compound, symmetry, system, theory, remark, result, experimental value
L11 PtCo, -, -, r²SCAN, -, maximum local magnetic moment 2.09 Bohr magnetons; magnetic polarization J 0.97 T; unsigned degree of spin polarisation at E_F 62 %; energy of the lowest non-ferromagnetic order relative to the ferromagnetic state 112 meV per magnetic atom, "PtCo (CuAuI type, P4/mmm): ordered moment = 1.6 μB (for Co, ordered); PtCo (L1_0, P4/mmm): saturation magnetisation = 1.02 T"
Y2Co3Zn14, R-3m, -, PBE, -, volume per atom 15.2 A^3/atom, -
FeMn₂NaO₆, Cm, -, PBE, -, maximum local magnetic moment 3.37 Bohr magnetons; magnetic polarization J 0.32 T; energy of the lowest non-ferromagnetic order relative to the ferromagnetic state -78 meV per magnetic atom, -
V₅Ba₂O₉, P4/mmm, no spin, PBE, -, volume per atom 11.5 A^3/atom, -
Pt₃Ta, Pm3̄m, -, PBE, -, shear modulus μ 64.8 GPa; elastic modulus 180 GPa, -
Yb2MnSe4, Fd-3m, -, r²SCAN, -, volume per atom 26.9 A^3/atom, -
LiMgP, P-43m, -, LAK, -, formation energy with respect to competing phases 16 meV/atom, -
Pt₄Mn₄N, P4/mmm, -, PBE, -, volume per atom 13.6 A^3/atom, -
ScFeGe, P-62m, -, r²SCAN, -, maximum local magnetic moment 2.79 Bohr magnetons; magnetic polarization J 0.00 T; unsigned degree of spin polarisation at E_F 0.0 %; energy of the lowest non-ferromagnetic order relative to the ferromagnetic state -9 meV per magnetic atom, "ordered moment = 0.53 μB (for Fe, at 4 K, by neutron diffraction, on a single crystal)"
ThPO₄F, P2₁/m, -, r²SCAN, -, volume per atom 14.9 A^3/atom, -
Ga₈CeK, Cmmm, -, r²SCAN, -, volumetric mass density 5.95 g/cm3; formation energy with respect to competing phases -19 meV/atom; cohesive energy (E_coh) 3.12 eV atom⁻¹; DOS at E_F 0.22 per eV per atom, -
Th₂TeI₂, R3̄m, -, r²SCAN+rVV10, -, volumetric mass density 8.09 g/cm3; cohesive energy (E_coh) 4.86 eV atom⁻¹; DOS at E_F 0.341 per eV per atom, -
TlNaF₄, I4₁/amd, -, r²SCAN+rVV10, -, volume per atom 12.7 A^3/atom, -
CrLuSe₃, R3c, -, r²SCAN+rVV10, -, magnetization M 0.60 μB per atom, -
IrSeI, P3m1, -, r²SCAN+rVV10, -, volumetric mass density 9.05 g/cm3; cohesive energy (E_coh) 4.10 eV atom⁻¹, -
IrCs₂Br₆, Fm3̄m, -, r²SCAN+rVV10, -, formation enthalpy -1.17 eV atom⁻¹, -
Tl3Ni2MnCl9, R3m, -, r²SCAN+U+rVV10, -, formation enthalpy -1.22 eV atom⁻¹, -
RaSrI4, P21/m, -, HSEsol, -, magnetization M 0.00 μB per atom, -
SrLuCuS3, Cmcm, -, r²SCAN, -, magnetization M 0.00 μB per atom, -
TiNa₂Cl₄, Pbam, -, r²SCAN, the magnetic order is undecided, magnetization M 0.29 μB per atom, -
NaNO₃, R3m, -, PBE, -, bulk modulus B_0 22 GPa, NaNO3 (R-3c): bulk modulus = 26.7 GPa
V₄Cu₂O₁₁, C2/m, -, r²SCAN, -, volumetric mass density 4.20 g/cm3; formation energy with respect to competing phases 24 meV/atom; cohesive energy (E_coh) 5.53 eV atom⁻¹, -
Ru₂KGe₂, I4/mmm, -, r²SCAN, -, shear modulus μ 41 GPa; elastic modulus 84 GPa, -
LuCsI₂Cl₂, P2/c, -, r²SCAN+rVV10, -, volume per atom 41.3 A^3/atom, -
CrAg₂Cs₂S₄, Ibam, -, r²SCAN+rVV10, -, maximum local magnetic moment 1.87 Bohr magnetons; magnetic polarization J 0.00 T; energy of the lowest non-ferromagnetic order relative to the ferromagnetic state -2.6 meV per magnetic atom, -
TlTe₂, P3̄m1, -, r²SCAN+rVV10, -, volume per atom 31.2 A^3/atom, -
AlP, P3̄m1, -, r²SCAN+rVV10, -, formation enthalpy -0.50 eV atom⁻¹, AlP (F-43m): formation enthalpy = -160 kJ/mol
GeAs₄Te₇, P3̄m1, -, evGW0 from PBE, -, E_g^dir (evGW₀) 0.47 eV, -
TlOCl, Pmmn, -, a fit to the RPA's screening (on r²SCAN's bands), -, screening wavenumber 1.23 Å⁻¹, -
K3BS3, P21/m, -, PBE, -, formation enthalpy -1.04 eV atom⁻¹, -
HfMgN₂, R3̄m, -, PBE, -, magnetization M 0.00 μB per atom, -
Be₂RhMn, Fm3̄m, -, r²SCAN, -, volumetric mass density 6.92 g/cm3; cohesive energy (E_coh) 4.56 eV atom⁻¹; DOS at E_F 0.247 per eV per atom, -